At the PBE level, PtNiSi$_2$ [Pmc2$_1$, No. 26] shows a longest distance from Si to its first shell of neighbours of 2.770 Å.

At the r2SCAN level, V3Sb2 [R-3m] (+2% biaxial strain in the (0001) plane) shows a lattice constant a of 5.601 Å, a lattice constant c of 20.24 Å, a density of 7.181 g/cm³, a mean distance to the nearest neighbour of 2.670 Å, a shortest distance from V to its first shell of neighbours of 2.600 Å and a longest distance from V to its first shell of neighbours of 3.001 Å. Experimentally, unstrained V3Sb2 (Fe3Sn2 type, R-3m) has a density of 7.27 g/cm³ (X-ray density, X-ray diffraction). Experimentally, unstrained V3Sb2 (R-3m) has a = 5.544, c = 20.353 Å (295 K, powder XRD).

According to AM05, Ta$_3$VSe$_{10}$ [Amm2, No. 38] has a volume of 32 Å³ per atom.

According to r2SCAN, HfSiO$_4$ [Imm2, No. 44] has a calculated band gap of 5.4 eV. In experiments on HfSiO4 (amorphous), the band gap is 6.0 eV.